DFT results

When a CuCo₂Zr₃(110) slab (space group P4/mmm) (6.7 Å film) is calculated with r²SCAN, the mean distance to the nearest neighbour is 2.643 Å, the distance between the film's outermost nuclei is 4.595 Å and the shortest distance between two atoms is 2.512 Å.
We ran GGA-PBEsol on Sc6Sb2P (space group P-62m) and found that its density of states within about 0.4 eV of the Fermi level is 1.208 states/eV per atom.
When a HfZnN₂(110) slab (space group I4̄2d) (9.9 Å film) is calculated with EV93, the ionization energy is 3.42 eV.
We ran HSE06 on a ScY₂N₃(010) slab (space group Immm) (4.8 Å film) and found that its mean distance to the nearest neighbour is 2.207 Å, its distance between the film's outermost nuclei is 2.432 Å and its shortest distance between two atoms is 2.100 Å.
When PtSeS (space group P3m1) is calculated with LDA, the density of states within about 0.4 eV of the Fermi level is 0.177 states/eV per atom.
When a sheet of PbLu₂Cl₂ (space group R3̄m) (1 layer) is calculated with LDA, the calculated band gap is 0.00 eV.
We ran SevenNet-l3i5 (machine-learned potential) on a neutral Hf interstitial in Hf3ZrMn2 (space group P4/mmm) (24-atom cell, from the pure elements) and found that its formation energy is 4.18 eV.
When LiN₃ (space group R3̄m) is calculated with MACE-MPA-0 (machine-learned potential), the volume is 12.2 Å³/atom.
When neutral N at an interstitial site in Al₉Ag₂Ca₃ (space group C2/m) (28-atom cell) is calculated with r²SCAN, the largest shift of a host atom is 0.408 Å.
When Cd substituting for Bi in Bi₂RuSc₃Y₃ (space group P31m) (1 in 6) is calculated with GGA-PBEsol (remark: doubtful: the average over energy may be far from the value at the Fermi level itself, and can even change the other way), the density of states within about 0.4 eV of the Fermi level is 0.992 states/eV per atom.
We ran GGA-PBEsol on B2 CuBe and found that its volume is 9.4 Å³/atom. In experiments on it, the volume is 9.82 Å³/atom (diffraction).
When I substituting for Te (site 1 of 2) in Zn₇CdS₆Te₂ (space group P3m1) (16.7% I) is calculated with r²SCAN, the lattice constant a is 3.996 Å, the lattice constant c is 26.28 Å, the mean distance from the doped site to its 4 nearest neighbours is 2.814 Å and the change in volume per atom is 1.329 %.
We ran HSE06 on Mg substituting for Zn in ZnAg₃Sr₂ (space group Fmmm) (1 in 6) and found that its density of states within about 0.4 eV of the Fermi level is 0.447 states/eV per atom.
When a neutral vacant Te site in La₅Si₂Te (space group Fmmm) (32-atom cell, from the pure elements) is calculated with PBEsol+D3(BJ) (remark: doubtful: it includes the strain energy of another functional's geometry), the formation energy is 4.60 eV.
We ran HSE06 on Ni₂CoMo (space group I4/mmm) (remark: doubtful: it includes the strain energy of another functional's geometry) and found that its formation energy is 0.31 eV/atom.
We ran HSE06 on VTiNb₂O₈ (space group Cmmm) (remark: doubtful: it includes the strain energy of another functional's geometry) and found that its formation energy is -2.83 eV/atom.
When an Al₆Ga₂Fe(101̄0) slab (space group P6̄2m) (18.2 Å film) is calculated with LDA, the work function is 4.20 eV.
We ran r²SCAN on Cl substituting for Se in rock-salt MgSe (space group Fm3̄m) (1 in 27) (remark: doubtful) and found that its substitution energy is 0.70 eV.
We ran WC on InCd₂NaS₄ (space group I4̄2m) and found that its volume is 25.5 Å³/atom.
We ran LDA on BaSrNi2Zn2Ge4 (space group C222) and found that its formation energy is -0.45 eV/atom.
When the (0001) surface of PdAu12In6 (space group R-3) (8.0 Å film) is calculated with v2-sregTM (remark: doubtful), the density of states within about 0.2 eV of the Fermi level is 0.272 states/eV per atom.
We ran rev-vdW-DF2 on Hf₄S₄Se₃Te (space group P3m1) and found that its density of states within about 0.4 eV of the Fermi level is 0.210 states/eV per atom.
When Hf5ScAu8 (space group Amm2) is calculated with GGA-PBEsol, the energy of mixing from Sc3Au4 and Hf3Au4 in the I4/mmm structure is 25.91 meV/atom.
We ran GGA-PBEsol on an Al₃CuCo(112̄0) slab (space group R3m) (4.1 Å film) and found that its surface energy is 1.43 J/m2.